First-principles data

formula & space group & system & functional & remark & result & measured \\
\hline
CdHg2Zn2Te5 & Imm2 & uniaxial [100] strain of +0.75% & r2SCAN & - & atomic volume 32.7 Å^3/atom & - \\
FeCoNi2 & P-3m1 & - & PET-OMat-S (machine-learned potential) & - & lowest zone-center optical phonon frequency (negative if imaginary) 104.3 1/cm & - \\
Ga2O3 & R-3 & - & SevenNet-0 (machine-learned potential) & - & atomic volume 10.5 Å^3/atom & Ga2O3 (C2/m): volume 10.44 Å³/atom (273 K, diffraction) \\
lithium manganese phosphate (LiMnPO4) & Fdd2 & - & mBJ & not the ground state & net spin moment 0.71 Bohr magnetons per atom & - \\
In2GaNSb2 & P3m1 & - & PET-OMat-S (machine-learned potential) & - & bulk elastic modulus 46 GPa & - \\
hafnium digermanide (HfGe2) & Fddd & - & PBEsol & - & formation enthalpy -0.55 eV per atom & - \\
LiInSn2O6 & R3 & - & PBEsol & - & formation enthalpy -1.79 eV per atom & - \\
Ag3CuI4 & R-3m & - & PBE+D3(BJ) & doubtful: it includes the strain energy of another functional's geometry & formation enthalpy -0.30 eV per atom & - \\
LuIn2AlO6 & R3 & - & B3LYP & - & calculated band gap 4.60 eV & - \\
dhcp cobalt & - & - & PW91 & - & calculated band gap 0.00 eV & Co (phase not stated): band gap 0 eV (a metal, no gap) \\
BaSrPt2As2 & P-3m1 & - & PET-OMAD-S (machine-learned potential) & without LO-TO splitting & highest optical phonon frequency at Γ 213 1/cm & - \\
La2Ti2O7 & Cmc21 & - & PBE & - & calculated direct band gap 2.966 eV & La2Ti2O7 (monoclinic perovskite, P21): band gap 3.8 eV \\
Ti3VO8 & C222 & -2% uniaxial strain along [100] & PBE & - & largest single-site spin moment (m_max) 0.838 μ_B & - \\
rhombohedral BiAlO3 & R3c & (0001) in-plane biaxial strain of -1% & PBE & - & E(ε) − E(0) 2.789 meV/atom; average in-plane stress (σxx + σyy)/2 (tensile > 0) -3.960 GPa & - \\
NiCuSn2 & P3m1 & - & MACE-MPA-0 (machine-learned potential) & - & G_Hill 34.76 GPa; Hill Young's modulus EH 91.96 GPa; stiffness matrix element C11 124.0 GPa; stiffness matrix element C12 78.36 GPa; stiffness matrix element C13 56.55 GPa; stiffness matrix element C33 146.5 GPa & - \\
Lu2TaNbO8 & P2 & uniaxial [100] strain of -2.25% & PBE & - & hole effective mass (harmonic mean over directions) 1.743 m_e; E(ε) − E(0) 1.929 meV/atom; tension-positive uniaxial stress -2.067 GPa & - \\
Al3As2Sb & Imm2 & - & PET-OMat-S (machine-learned potential) & - & atomic volume 25.6 Å^3/atom & - \\
W3MoSe8 & Imm2 & (001) in-plane biaxial strain of -1% & PBE+D3(BJ) & - & hole effective mass (harmonic mean over directions) 0.836 m_e; E(ε) − E(0) 1.919 meV/atom; average in-plane stress (σxx + σyy)/2 (tensile > 0) -1.498 GPa & - \\
ScGaAl2N4 & Cm & (010) in-plane biaxial strain of +0.8% & MACE-MPA-0 (machine-learned potential) & - & atomic volume 12.0 Å^3/atom & - \\
SnSi7 & Amm2 & - & LDA & - & atomic volume 21.0 Å^3/atom & - \\
CuBiF4 & R-3m & - & TPSS & - & atomic volume 14.3 Å^3/atom & - \\
CeNi4Si & Cmmm & (001) in-plane biaxial strain of +1.5% & PBE & - & unit-cell edge length a 5.156 Å; lattice constant b 8.279 Å; length of lattice vector c 3.976 Å; crystal density 7.886 g cm⁻³; mean nearest-neighbor separation 2.476 Å; min. Ce–1NN distance 2.821 Å & - \\
CuGaAsCl & R3m & - & r²SCAN+D3(BJ) & - & calculated band gap 0.00 eV & - \\
sodium tetrafluoroantimonate (NaSbF4) & R-3m & - & PET-MAD-S 1.6 (machine-learned potential) & - & bulk elastic modulus 56 GPa & - \\
Pd2ZnBi & Fm-3m & - & PBEsol & - & bulk elastic modulus 126 GPa & - \\
In2GaAlP4 & P3m1 & - & SevenNet-0 (machine-learned potential) & - & formation enthalpy -0.35 eV per atom & - \\
rhombohedral potassium hexafluoroarsenate & - & - & PBE & without LO-TO splitting & highest optical phonon frequency at Γ 641 1/cm & highest zone-centre phonon 703 cm⁻¹ (powder, infrared absorption) \\
InGaS2 & P-6m2 & - & PBE+D3(BJ) & - & hole effective mass (harmonic mean over directions) 0.345 m_e; G_Hill 18.34 GPa; Hill Young's modulus EH 46.08 GPa; stiffness matrix element C11 88.07 GPa; stiffness matrix element C12 26.88 GPa & - \\
NaSbTe2 & R-3m & - & HSE06@PBE & - & calculated band gap 1.18 eV & NaSbTe2 (alloy, Fm-3m): band gap 0.47 eV \\
La2RuAlO6 & P4/mmm & - & revPBE & - & DOS near EF (about ±0.2 eV) 0.292 states/eV per atom; near-EF spin polarization -25.02 % & - \\
Sn3Se2Te & P-3m1 & +0.75% biaxial strain in the (0001) plane & PBEsol & - & atomic volume 27.8 Å^3/atom & - \\
cesium silver antimony chloride (Cs2AgSbCl6) & P4/mmm & 33% unlike-species pairs, P4/mmm ordering & PET-MAD-S 1.6+D3(BJ) (machine-learned potential) & - & atomic volume 30.8 Å^3/atom & Cs2AgSbCl6 (Fm-3m): volume 30.32 Å³/atom (213 K, diffraction) \\